DFT results

Task: estimate the HSE12 result for MnScSb$_2$ [P$\bar{3}$m1].
Answer: calculated band gap 0.00 eV

Q: What does revTPSS give for MgCd$_2$Zn$_2$O$_5$ [P1]?
A: The calculated band gap is 0.44 eV.

Q: What does DFT (PBEsol) give for anatase TiO$_2$ [I4$_1$/amd]?
A: The calculated band gap is 2.08 eV.
In experiments on it, the band gap is 3.2 eV (anatase).

Q: What does DFT (LDA) give for Ca$_2$Ir$_3$As$_4$ [P4mm] (uniaxial strain ε = -0.75% along [001])?
A: The calculated band gap is 0.00 eV.